DFT results

Crystal	Space group	Case	Theory	Remark	Formation energy per atom [eV/atom]	experimental value
iron monosilicide	No. 194	initialized in the wurtzite phase	SevenNet-l3i5 (machine-learned potential)	-	0.02	FeSi (P213): formation enthalpy -80.39 kJ/mol (298 K, calorimetry by Körber and Oelsen)
BaSr2Ti3O9	No. 65	-	revPBE	-	-3.11	-
InScN2	No. 156	-	PW91	doubtful: it includes the strain energy of another functional's geometry	-0.82	-
GeSSe	No. 156	-	PBE+D3	-	-0.20	-
NbAsP	No. 8	-	DFT (PBEsol)	-	-0.68	-
InB5N5P	No. 156	-	rVV10	-	-0.17	-
AuGaO2	No. 156	-	DFT (PBE)	doubtful: it includes the strain energy of another functional's geometry	-0.65	-
RhAgCu	No. 156	-	PET-OMat-S (machine-learned potential)	-	0.14	-
WPCl	P-6m2	-	DFT (LDA)	doubtful: it includes the strain energy of another functional's geometry	-0.20	-
WRuN2	No. 194	-	DFT (PBE)	-	0.13	-
SbAsF6	Pm	-	PBE+D3(BJ)	-	-2.21	-
SnGe	P63mc	-	DFT (PBEsol)	-	0.04	-